Simulation summary

At the PBE+D3(BJ) level, SnMoS4 in P-6m2 (-2% biaxial strain in the (0001) plane) shows an a of 3.300 Å, a unit-cell parameter c of 11.96 Å, a density ρ of 5.047 g/cm^3, an avg. NN distance rNN of 2.480 Å, a distance from molybdenum to the closest atom in its first coordination shell of 2.436 Å and a maximum distance from Mo to its first-shell neighbors of 2.436 Å. According to vdW-DF2, CdI2-type HfSe2 has a lowest zone-center optical phonon frequency (negative if imaginary) of 66.26 cm-1. According to DFT (PBEsol), tetragonal ZrSnSe4 (zirconium tin selenide) in I-4, #82 (+3% biaxial strain parallel to (110)) has a volume of 31 A^3/atom. At the DFT (PBE) level, monoclinic K2Na2H4SeS3 in Cm, #8 (shear strain of +6.75% between the [100] and [010] directions) shows a me* of 0.36 m0. According to PET-OMat-S (machine-learned potential), hexagonal CrTi6C4Ge in P-6m2, #187 has a GH of 104.4 GPa, a Young's modulus (Voigt–Reuss–Hill average) of 265.3 GPa, a single-crystal elastic constant C11 of 344.9 GPa, a single-crystal elastic constant C12 of 118.6 GPa, a single-crystal elastic constant C13 of 114.2 GPa and a single-crystal elastic constant C33 of 348.4 GPa. At the DFT (PBE) level, NaNbS2 in P63/mmc (+1.5% biaxial strain in the (10-10) plane) shows a theoretical electronic band gap of 0.5 eV. At the MACE-MPA-0 (machine-learned potential) level, thortveitite-type Cu2As2O7 (remark: not the ground state) shows a volume of 13 A^3/atom. Experimentally, Cu2As2O7 (C2/c) has a volume of 12.40 Å³/atom (293 K, diffraction). At the DFT (PBEsol) level, Ba3HfTi2O9 in P4/mmm shows an E_f of -3.3 eV per atom. At the PBE+rVV10L level, rhombohedral Co3PdGeSi3 in R3, #146 (-3.6% strain along [0001], no Poisson relaxation) shows a theoretical electronic band gap of 0.0 eV. According to DFT (PBE), CsYV2O6 in P4/mmm has a volume of 12 A^3/atom. At the DFT (PBEsol) level, tetragonal Ba3Sn2TiO9 (barium tin titanium oxide) in P4/mmm, #123 (+0.8% biaxial strain parallel to (100)) shows a volume of 14 A^3/atom. At the DFT (r2SCAN) level, monoclinic SnGe5N8 in Pm, #6 (-3.6% biaxial strain parallel to (001)) shows an elastic strain energy of 33.55 meV per atom and a direction-averaged in-plane stress σip (positive for tension) of -11.45 GPa. According to DFT (PBEsol), trigonal Al2CS in P3m1, #156 has an a of 3.435 Å, a unit-cell parameter c of 6.026 Å, a density ρ of 2.644 g/cm^3, an avg. NN distance rNN of 2.036 Å, a distance from aluminum to the closest atom in its first coordination shell of 1.909 Å and a maximum distance from Al to its first-shell neighbors of 2.014 Å. According to hybrid DFT (HSE06), rhombohedral MgZn4S3Se2 in R3m, #160 (-2.4% biaxial strain parallel to (0001)) has a theoretical electronic band gap of 2.9 eV. At the DFT (PBE) level, Pb2ScTaS6 in Pmna shows an energy relative to the ordered C2/m structure of 18.61 meV per atom. At the DFT-LDA level, triclinic ZrTi3O8 (zirconium titanium oxide) in P1, #1 (+1% biaxial strain parallel to (001)) shows a volume of 12 A^3/atom. According to hybrid DFT (HSE06), a freestanding sheet of As2Sb2SeS3Te2 (remark: doubtful) has an E_vac − E_VBM of 6.3 eV. At the HSE03 level, MgV2O6 in C2/m shows a theoretical electronic band gap of 3.7 eV. At the DFT (r2SCAN) level, tetragonal MgScSe2I in I-4m2, #119 (at a pressure of 6 GPa) shows a lowest zone-center optical phonon frequency (negative if imaginary) of 20.03 cm-1. According to PET-OMAD-S (machine-learned potential), monoclinic AgCu4As3S4 in Pm, #6 (at a pressure of 4 GPa) has a volume of 17 A^3/atom. At the DFT-LDA level, alpha-MnS in Fm-3m (remark: not the ground state) shows a volume of 14 A^3/atom. In the lab, MnS (Fm-3m) shows a volume of 17.82 Å³/atom (diffraction). According to PET-OMat-S (machine-learned potential), tetragonal Cr3P (chromium phosphide) in I-42m, #121 has a lowest zone-center optical phonon frequency (negative if imaginary) of -64.05 cm-1. According to DFT (PBE), thiospinel ZnCr2S4 (-1.6% biaxial strain parallel to (001)) has a largest local spin magnetic moment μ_spin of 2.713 μB, an elastic strain energy of 4.311 meV per atom and a direction-averaged in-plane stress σip (positive for tension) of -2.233 GPa. According to SevenNet-l3i5+D3(BJ) (machine-learned potential), ScTaO4 in C2/c has a volume of 11 A^3/atom. At the DFT (PBE) level, cubic LiTl2InF6 (lithium thallium indium fluoride) in Fm-3m, #225 (ε_[001] = +1%, uniaxial) shows a static k value of 32. At the DFT-LDA level, NbSiC2 in Pm shows a volume of 12 A^3/atom. At the DFT-LDA level, cubic Na2O (sodium oxide) in Pn-3m, #224 (at a pressure of 2 GPa) shows a volume of 19 A^3/atom. Experiment gives Na2O (Fm-3m) at ambient pressure a volume of 14.25 Å³/atom (diffraction). According to PBE0@PBE, hexagonal WMo3S8 (tungsten molybdenum sulfide) in P-6m2, #187 (+0.5% biaxial strain parallel to (0001)) has a theoretical electronic band gap of 1.9 eV. According to DFT (PBE), orthorhombic VSnS4 (vanadium tin sulfide) in Cmmm, #65 (at a pressure of 3 GPa) has a density of electronic states g(E) within roughly 0.2 eV on either side of the Fermi level of 0.350 states/eV per atom, a near-EF spin polarization of 63.82 % and a largest local spin magnetic moment μ_spin of 1.140 μB. At the DFT (PBE) level, tetragonal La2ScTiO6 (lanthanum scandium titanium oxide) in P4/mmm, #123 (at a pressure of 2 GPa) shows a volume strain εV of -1.171 %. At the DFT (PBE) level, GaYSb2 in P3m1 shows a lowest zone-center optical phonon frequency (negative if imaginary) of 20.60 cm-1. According to DFT-LDA, tetragonal WO3 (tungsten oxide) in P4/nmm, #129 has a theoretical electronic band gap of 0.5 eV. In experiments on WO3 (phase not stated), the band gap is 2.7 eV (indirect, approximate).